First-principles data

ZrVWSi6 (Fmm2, orthorhombic); PBEsol; formation energy from the elements -0.43 eV/atom
CrTiSi2C4 (P3m1); PBEsol; formation energy from the elements 0.04 eV/atom
sodium iodate (R3m, rhombohedral); RPA@r2SCAN; formation energy from the elements -0.93 eV/atom [measured: NaIO3 (Pnma): formation enthalpy -481.8 kJ/mol (298.15 K, National Bureau of Standards evaluation of thermochemical measurements)]
BaGaGeF (P4/nmm, tetragonal); PBEsol; formation energy from the elements -1.72 eV/atom
Fe5Sn (P-3m1, trigonal); PET-OMat-S (machine-learned potential); formation energy from the elements 0.05 eV/atom
LaRh2Zn3 (P6/mmm, hexagonal); PET-MAD-S 1.6 (machine-learned potential); formation energy from the elements -0.58 eV/atom
Ba6BiSb2Br3 (C2/m, monoclinic); SevenNet-0 (machine-learned potential); formation energy from the elements -1.55 eV/atom
BaCu3 (R-3m); vdW-DF-cx; formation energy from the elements -0.03 eV/atom
CaMn2Si2N (I4/mmm, tetragonal); PBEsol (remark: not the ground state); formation energy from the elements -0.58 eV/atom
LaNiGe2Si (I4mm, tetragonal); MS0 (remark: doubtful: it includes the strain energy of another functional's geometry); formation energy from the elements -0.61 eV/atom
GaAl2N3 (P31m, trigonal); LDA (remark: doubtful: it includes the strain energy of another functional's geometry); formation energy from the elements -1.60 eV/atom
SrRhNi (Imma); PBEsol; formation energy from the elements -0.13 eV/atom
AgCuAl6 (Cmmm, orthorhombic); HSE06 (remark: doubtful: it includes the strain energy of another functional's geometry); formation energy from the elements -0.03 eV/atom
MnNi3Ga2 (P-3m1); HSE06 (remark: doubtful); formation energy from the elements -0.43 eV/atom
ZrMoTiTe6 (R3); LDA (remark: doubtful); formation energy from the elements -0.55 eV/atom
BaPdLiGa (R3m, rhombohedral); HSE06; formation energy from the elements -0.57 eV/atom
NaAlHf2O6 (R3); HSE06; formation energy from the elements -3.17 eV/atom
ZrNb2Si2 (P4/mbm, tetragonal); PET-OMAD-S (machine-learned potential); formation energy from the elements -0.79 eV/atom
MoRu (P2_1/m, monoclinic); MS-PBEl (remark: doubtful: it includes the strain energy of another functional's geometry); formation energy from the elements 0.16 eV/atom
WMoRu2 (Cmmm, orthorhombic); PET-OMAD-S (machine-learned potential); formation energy from the elements 0.06 eV/atom
BaSe3 (Cmcm); HSE06; formation energy from the elements -1.15 eV/atom
MgAl2HfO6 (R3, rhombohedral); MACE-MPA-0 (machine-learned potential); formation energy from the elements -3.20 eV/atom
Ca2IrGaN (P4/mmm); vdW-DF3-opt1; formation energy from the elements -0.70 eV/atom
BaCuSn3 (I4mm, tetragonal); SevenNet-0 (machine-learned potential); formation energy from the elements -0.44 eV/atom
Zr4Ag4Al3Ga (Imm2, orthorhombic); PBEsol (remark: doubtful: it relaxed to a cell whose proportions differ from the given one's by over 8%); formation energy from the elements -0.35 eV/atom
CaAlGa2 (Cmcm, orthorhombic); r2SCAN+rVV10; formation energy from the elements -0.39 eV/atom
GaAl2Sb3 (Imm2, orthorhombic); PET-OMat-S (machine-learned potential); formation energy from the elements -0.14 eV/atom
YScSb2 (R-3m); rSCAN (remark: doubtful: it includes the strain energy of another functional's geometry); formation energy from the elements -1.25 eV/atom
Sc2SnO (R-3m, rhombohedral); RPA@r2SCAN; formation energy from the elements -1.76 eV/atom
Zr3ON (R32, rhombohedral); HSE06 (remark: doubtful: it includes the strain energy of another functional's geometry); formation energy from the elements -1.88 eV/atom
LiZnAsO4 (I-4, tetragonal); r2SCAN+rVV10 (remark: doubtful: it includes the strain energy of another functional's geometry); formation energy from the elements -1.79 eV/atom
Sn3Ge3Pb2 (R3m, rhombohedral); LDA (remark: doubtful: it includes the strain energy of another functional's geometry); formation energy from the elements 0.15 eV/atom